Compound; Space group; System; Theory; Remark; Result; measured
Fe2Co3Al; P-3m1; -; r2SCAN; -; "shear elastic modulus 123 GPa; Young modulus 307 GPa"; -
Cd2Sn3O8; P4332, no. 212; -; MPB, on r2SCAN with the gap of HSE06; -; shortest anomalous-dispersion wavelength λ_min of a waveguide 787 nm; -
Pb9TiO11; P4, no. 75; -; r2SCAN+rVV10 with the gap of HSE06, with independent particles; -; "highest principal refractive index n_max (λ → ∞) 2.51; oscillator energy in the single-oscillator model of refractive index dispersion 5.8 eV"; -
aluminum tantalate(001); Pbcn, no. 60; -; r2SCAN+rVV10; -; surface energy per unit area 1.60 J/m^2; -
PdAu; I41/amd, no. 141; -; r2SCAN; -; room-temperature resistivity 3.6 μΩ·cm; PdAu (alloy, Fm-3m): resistivity 23.53 μΩ cm (293 K, recommended value from a critical evaluation of measurements)
chalcopyrite AgInS2; I-42d; -; r2SCAN+rVV10; -; bulk modulus 62 GPa; bulk modulus 54.1 GPa (chalcopyrite)
SnSiSe3; C2/m; -; r2SCAN+rVV10; -; "shear elastic modulus 15 GPa; Young modulus 37 GPa"; -
Sc4Se3S2; C2/m; -; r2SCAN+rVV10; -; net spin moment 0.00 μB per atom; -
RbO3; P21/c; -; HSEsol; -; "calculated lowest direct bandgap 3.26 eV; calculated E_gap with SO coupling 3.22 eV; ρ 3.16 g/cc; energy relative to competing phases 43 meV atom⁻¹"; -
Li2Cu7Zn3; Fmmm, no. 69; -; r2SCAN with the coupling to phonons; -; electronic heat capacity coefficient γel (r2SCAN functional) 9.53 mJ/(mol K²); -
CaYCuAs2; P63mc, no. 186; -; r2SCAN; -; bulk modulus 73 GPa; -
ZrTi5N4; C2/m; -; r2SCAN; -; "shear elastic modulus 120.3 GPa; Young modulus 304 GPa"; -
Zn2HfO4; C2/m; -; HSE06, of the electrons alone, at long wavelengths; -; "linear birefringence 0.079; refractive index 1.895"; -
3R-MoTe2; R3m; -; r2SCAN+rVV10; -; ΔEf -0.30 eV atom⁻¹; MoTe2 (P21/m): formation enthalpy -84 kJ/mol (powder, 298.15 K, quoted from O'Hare and Hope)
ScAlCO; R-3m; -; r2SCAN; -; "BTE-calculated LTC along the a axis at 300 K using r2SCAN 17.59 W/m·K; lattice thermal conductivity along the b axis at 300 K (BTE, r2SCAN) 17.59 W/m·K; r2SCAN BTE lattice thermal conductivity along c at 300 K 17.19 W/m·K; MFP below which phonons contribute 50% of κ_lat at 300 K (r²SCAN, BTE) 66.5 nm; isotopically pure average lattice thermal conductivity at 300 K (r2SCAN, BTE) 17.46 W/m·K; relative weight of four-phonon processes in the scattering of heat-conducting phonons at 300 K (r2SCAN Boltzmann transport) 4.0 %"; -
CsLuCdTe3(010); Cmcm, no. 63; -; r2SCAN; -; ionisation energy 2.72 eV; -
Mo5Ge3; I4/mcm; (001) surface; PBEsol; -; vacuum work function 4.38 eV; -
Zn3Al2SeS5; P1, no. 1; -; HSE06; -; "calculated lowest direct bandgap 3.65 eV; calculated E_gap with SO coupling 3.60 eV; ρ 3.40 g/cc; energy relative to competing phases 43 meV atom⁻¹"; -
MgAl(101); P4/mmm, no. 123; -; r2SCAN+rVV10; -; vacuum work function 3.81 eV; -
RbAg2Te2; I4/mmm, no. 139; temperature: 300, grain: 20; Boltzmann equation in r2SCAN+rVV10; -; mean phonon Γ/ω at 300 K (r2SCAN BTE) 10.14 %; -
orthorhombic lanthanum scandate; Pnma, no. 62; -; G0W0 with spin-orbit coupling; -; calculated energy band gap 6.97 eV; band gap 6.0 eV (onset of optical conductivity)
LaPdSb; P63/mmc, no. 194; -; r2SCAN+rVV10; -; net spin moment 0.00 μB per atom; -
Bi3ScS6; R-3, no. 148; -; strained cells' levels (r2SCAN, without spin-orbit coupling); -; valence-band deformation potential 0.9 eV; -
HfMnCo4; F-43m, no. 216; -; r2SCAN; -; V/N 12.8 Å³ per atom; -
HgGa4Sb4Te; Cm, no. 8; carriers: holes, per-atom: 0.05; r2SCAN; -; "r2SCAN superconducting transition temperature at a doping of 0.05 holes per atom 0.0 K; r2SCAN-based critical temperature for superconductivity in anisotropic theory under p-type doping of 0.05 holes per atom 0.0 K; EPC constant λ at a p-type doping level of 0.05 holes/atom (r2SCAN) 0.24; logarithmic average phonon frequency ω_log at 0.05 holes per atom in r2SCAN 11.1 meV"; -
Sr2SiS4(11-2); P21/m, no. 11; -; r2SCAN+rVV10; -; surface energy per unit area 0.57 J/m^2; -
LiSrN; P42/mmc; -; r2SCAN+rVV10; -; bulk modulus 59 GPa; -
Ca2Ni3O8; C2/m, no. 12; -; r2SCAN+U+rVV10; -; net spin moment 0.00 μB per atom; -
Dy3Ga5O12 garnet; -; -; HSE06; -; ΔEf -2.68 eV atom⁻¹; -
HfZr3N2(10-12); P-3m1, no. 164; -; r2SCAN; -; surface energy per unit area 2.10 J/m^2; -
monocalcium aluminate-II; -; -; r2SCAN, of the electrons alone, at long wavelengths; -; "linear birefringence 0.026; refractive index 1.678"; size of the birefringence 0.02 (single crystal, at 589 nm), refractive index 1.643 (at 589 nm)
Rb2V3O8; P4bm; -; r2SCAN; the magnetic order is undecided; "highest magnetic moment on any atom 0.61 Bohr magnetons; saturation magnetization 0.05 T; FM stabilisation energy against the most favourable competing order 0.0 meV per magnetic atom"; -